Within DFT (r2SCAN), OsO2 in P42/mnm (+3% biaxial strain in the (001) plane) (remark: without LO-TO splitting) is found to have a highest optical phonon frequency at Γ of 660 cm-1. As measured, unstrained OsO2 (P42/mnm) has a highest zone-centre phonon of 725 cm⁻¹ (single crystal, 295 K, Raman).

Heusler HfPd₂Al in Fm3̄m, #225 was studied in DFT (PBEsol), where its cell volume per atom equals 16 Å³ per atom.

Within GW (G0W0 from PBEsol), rock-salt PbSe in Fm-3m (+3.6% uniaxial strain along [001]) is found to have a computed band gap of 0.7 eV. When unstrained PbSe (halite, Fm-3m) is measured, the band gap is 0.27 eV.

ScInAlN3 in P3m1 (+3% uniaxial strain along [0001]) was studied in PBEsol on HSE06 bands+SOC, where its orientation-averaged electron mobility at room temperature equals 182.1 cm² V⁻¹ s⁻¹, its electron mobility parallel to the applied stress at room temperature equals 182.3 cm² V⁻¹ s⁻¹, its average electron mobility perpendicular to the stress at room temperature equals 182.0 cm² V⁻¹ s⁻¹, its Tr(μh)/3 at room temperature equals 59.34 cm² V⁻¹ s⁻¹, its 300 K mobility of holes in the loading direction equals 36.72 cm² V⁻¹ s⁻¹ and its 300 K mobility of holes averaged over directions perpendicular to the stress equals 70.65 cm² V⁻¹ s⁻¹.

Within MACE-MPA-0 (machine-learned potential), GaBAs2 in P-4m2 (+2.4% biaxial strain in the (001) plane) is found to have an E(ε) − E(0) of 7.447 meV per atom and a mean in-plane stress σ∥ (positive = tensile) of 2.632 GPa.

Within PET-OMAD-S (machine-learned potential), Na2O in Fm-3m (at 2.5 GPa) is found to have an aggregate compressional wave velocity VP of 6.364 km/s, a shear sound speed (polycrystalline) of 3.581 km/s and an elastic Debye temperature θD of 498.1 K.

Within revPBE, hexagonal ScC₂ in P6/mmm, #191 is found to have a ΔEf of 0.4 eV/atom.

Within DFT (r2SCAN), HfTiCN in P3m1 is found to have an elastic stiffness c13 of 94.83 GPa, an elastic stiffness c33 of 588.2 GPa, an elastic stiffness c44 of 100.6 GPa, a direction-averaged Drude plasma frequency of 4.314 eV, an ωp (basal plane) of 3.629 eV and a c-axis Drude plasma frequency of 5.432 eV.

tetragonal hafnium(IV) silicate (HfSiO₄) in I4₁/amd, #141 (under an applied pressure of 6 GPa) was studied in HSE06@PBE, where its computed minimum direct band gap equals 7.982 eV.

Within GW (G0W0 from PBEsol), luzonite Ga₃AlAs₄ is found to have a computed minimum direct band gap of 1.562 eV. As measured, Ga0.75Al0.25As (alloy, F-43m) has a band gap of 1.81 eV (film, 300 K, direct, reflectivity).

trigonal ScYGaN₃ in P3m1, #156 was studied in DFT (PBEsol), where its elastic Debye temperature θD equals 545.5 K.

tetragonal Na₂MgZnAs₂ in P4̄m2, #115 was studied in PET-OMAD-S (machine-learned potential), where its Voigt–Reuss–Hill shear modulus equals 21.55 GPa, its Hill-averaged Young's modulus equals 53.96 GPa, its ω_max(Γ) of the simulation cell equals 302.6 cm-1, its energy of mixing ΔE_mix (reference states: NaMgAs and NaZnAs, both in space group P4/nmm) equals -8.499 meV per atom, its Poisson's ratio νH in the Hill approximation equals 0.252 and its aggregate compressional wave velocity VP equals 4.175 km/s.

Within PET-OMat-S (machine-learned potential), beta-cristobalite silicon(IV) oxide in I4̄2d, #122 is found to have a Tr(κL)/3 at room temperature of 12.96 W/m-K, a lattice thermal conductivity perpendicular to the c axis at room temperature of 13.53 W/m-K, a lattice thermal conductivity κL along c at room temperature of 11.83 W/m-K and an average lattice thermal conductivity of the isotopically pure crystal at room temperature of 12.99 W/m-K. When SiO2 (amorphous, vitreous silica) is measured, the thermal conductivity is 1.4 W/(m K) (298 K). When SiO2 (quartz, P3121) is measured, the thermal conductivity is 13 W/(m K) (single crystal, along c, 298 K). When SiO2 (α-quartz, P3121) is measured, the thermal conductivity is 7.5 W/(m K) (in the basal plane, 250 K).

Within DFT-LDA, NaCl-type barium monosulfide (under an applied pressure of 1.5 GPa) is found to have a Poisson's ratio νH in the Hill approximation of 0.287, an aggregate compressional wave velocity VP of 4.535 km/s, a shear sound speed (polycrystalline) of 2.478 km/s and an elastic Debye temperature θD of 264.3 K.

ceria (CeO2) in Fm-3m (+1.5% biaxial strain in the (001) plane) was studied in DFT (r2SCAN), where its cell volume per atom equals 14 Å³ per atom. As measured, unstrained CeO2 (Fm-3m) has a volume of 13.19 Å³/atom (295 K, diffraction).

2H-copper(I) gallium oxide was studied in rSCAN (remark: doubtful), where its harmonic mean of the directional hole effective masses equals 3.481 m_e.